First-principles data

Compound	Symmetry	Case	Method	Remark	Result	measured
Lu3GaInN5	Imm2	-	r2SCAN meta-GGA	doubtful	relative permittivity εr (electronic contribution, averaged over directions) 9.129; static refractive index n(0) averaged over directions 3.021	-
ordered Pd2Si0.75Ge0.25	I4mm	-	PET-OMat-S (machine-learned potential)	-	atomic volume 15.1 Å³ per atom	-
ordered Ga0.5Al0.5P0.75Sb0.25	R3m	shear strain of +2.25% between the [0001] and [1-100] directions	HSE06 hybrid DFT	-	lowest optical phonon frequency at Γ (imaginary shown as negative) 52.23 cm⁻¹	-
CsAg2RhF6	R-3	-	optB88-vdW	-	theoretical Eg (direct) 1.723 eV	-
Mo4Ni3	P6/mmm	-	PET-OMat-S (machine-learned potential)	-	elastic constant C44 77.94 GPa; Voigt-Reuss-Hill Poisson ratio ν_VRH 0.331; vL (polycrystal) 6.036 km s⁻¹; shear sound speed (polycrystalline) 3.034 km s⁻¹; Debye temperature (elastic) 425.7 K	-
ordered CuAl0.5Ga0.5S0.5Te1.5	P1	-	DFT-LDA	doubtful	relative permittivity εr (electronic contribution, averaged over directions) 11.48; static refractive index n(0) averaged over directions 3.389	-
NaAlSe2	C2/c	-1.6% biaxial strain in the (001) plane	HSE06 hybrid DFT	-	theoretical Eg (direct) 3.578 eV	-
Sc2InGaO6	P-3m1	-	MACE-MPA-0+D3(BJ) (machine-learned potential)	-	atomic volume 12.4 Å³ per atom	-
MoRu3	P6_3/mmc	-	r2SCAN meta-GGA	-	electrical resistivity at 300 K 22.6 μΩ·cm	-
Zn2PbO4	Cmmm	keeping the Zn2SnO4 lattice	HSE06 hybrid DFT	-	theoretical Eg (direct) 1.909 eV	-
w-BN	-	ε_biax = +0.5% in the (11-20) plane	PET-OMat-S (machine-learned potential)	-	orientation-averaged phonon thermal conductivity at room temperature 585.7 W m-1 K-1; in-plane (⊥ c) lattice thermal conductivity at room temperature 602.1 W m-1 K-1; lattice thermal conductivity κL along c at room temperature 552.9 W m-1 K-1; κl,avg (300 K, no isotope scattering) 1105 W m-1 K-1	unstrained BN (P63/mmc): thermal conductivity = 4.8 W/(m K) (along c, 295 K, time-domain thermoreflectance); unstrained BN (cubic, F-43m): thermal conductivity = 6 W/(cm K), or 600 W/(m K) (polycrystal); unstrained BN (hexagonal, P63/mmc): thermal conductivity = 390 W/(m K) (in the basal plane, 298 K, bulk)
Ru2IrNi2Al5	P4mm	-	SCAN	doubtful: it includes the strain energy of another functional's geometry	ΔEf -0.90 eV per atom	-